r²SCAN run on tetragonal Ba₃O₃Si (space group P4₂/mcm) finished: ΔH_f = -2.48 eV per atom
r2SCAN+U run on tetragonal CoO₅Te₂ (space group P4̄2₁m) finished: magnetization M = 0.00 μB per atom
r²SCAN run on triclinic C₄FTl (space group P1) finished: magnetization M = 0.00 μB per atom
GGA-PBE run on cubic Os₂TaZn (space group Fm3̄m) finished: shear modulus G = 95.7 GPa, E-modulus = 256 GPa
GGA-PBE run on orthorhombic BBeTi (space group Cmcm) finished: V/N = 10.4 A^3/atom
r2SCAN+rVV10 run on monoclinic CaFe₂O₆Pb (space group C2/m) finished: calculated min. direct gap = 1.29 eV
r²SCAN run on orthorhombic K₆Te₄Ti (space group Pmn2₁) finished: V/N = 40.9 A^3/atom
r²SCAN run on trigonal BaCs₂Te₂ (space group P3̄m1) finished: magnetization M = 0.00 μB per atom
r²SCAN run on rhombohedral MgMo₆S₈ (space group R3̄) finished: V/N = 18.2 A^3/atom
r²SCAN run on orthorhombic AgLi₄Mn₂Sb₃ (space group Imm2) finished: magnetization M = 0.00 μB per atom
r²SCAN run on Sr2InTaO6 (space group P21/c) finished: ρ = 6.94 g/cc, formation energy with respect to competing phases = 65 meV per atom, cohesive energy per atom = 6.01 eV per atom
r²SCAN run on NaLiTe (space group Pnma) finished: calculated min. direct gap = 3.09 eV
r²SCAN run on monoclinic ordered Rb₀.₅Na₀.₅VO₃ (space group C2/c) finished: magnetization M = 0.00 μB per atom
r2SCAN+U run on melilite-type Ba₂CoO₇Si₂ finished: V/N = 15.3 A^3/atom; vs experiment: volume 14.85 Å³/atom (293 K, diffraction)
GGA-PBE run on tetragonal Cl₄Cs₂O₂Ru (space group I4/mmm) finished: ρ = 3.16 g/cc, formation energy with respect to competing phases = -5 meV per atom, cohesive energy per atom = 3.55 eV per atom
r2SCAN+rVV10 run on trigonal Fe₄H₁₀Mg₇O₁₈ (space group P3̄m1) finished: ΔH_f = -1.94 eV per atom
r2SCAN+rVV10 run on orthorhombic barium peroxide (BaO₂) (space group Cmcm) finished: V/N = 16.5 A^3/atom; vs experiment: BaO2 (I4/mmm): volume 16.52 Å³/atom (diffraction)
r²SCAN run on CdI2-type VBr2 (space group P-3m1) finished: ρ = 4.36 g/cc, formation energy with respect to competing phases = -184 meV per atom, cohesive energy per atom = 3.74 eV per atom; vs experiment: density 4.58 g/cm³ (hexagonal), cohesive energy 3.81 eV per atom (heats of formation)
r²SCAN run on Zr6Fe14Co8Zn (space group R3m) finished: ρ = 7.77 g/cc, formation energy with respect to competing phases = 49 meV per atom, cohesive energy per atom = 4.97 eV per atom, N(E_F) = 0.75 per eV per atom
r²SCAN run on tetragonal AlCoNi₂ (space group P4/mmm) finished: bulk modulus K = 192 GPa
PBE against the same mixture run on luzonite AsCu₃S₄, compare: mixture finished: formation energy from competing phases (GGA-PBE) = 27 meV per atom
r2SCAN+U run on orthorhombic dibarium ferrite (Ba₂Fe₂O₅) (space group Pmma) finished: maximum atomic magnetic moment μ_max = 3.90 μ_B, saturation magnetization = 0.00 T, energy of the lowest non-ferromagnetic order relative to the ferromagnetic state = -271 meV per magnetic atom; vs experiment: BaFeO2.5 (monoclinic vacancy-ordered perovskite, P21/c): ordered moment 3.8 μB (for Fe, 300 K, neutron powder diffraction)
r²SCAN run on orthorhombic CCo₂GeLa (space group Cmcm) finished: ρ = 7.68 g/cc, cohesive energy per atom = 5.29 eV per atom
r2SCAN+U+rVV10 run on triclinic BiMn₂Na₃O₆ (space group P1̄) finished: ΔH_f = -1.80 eV per atom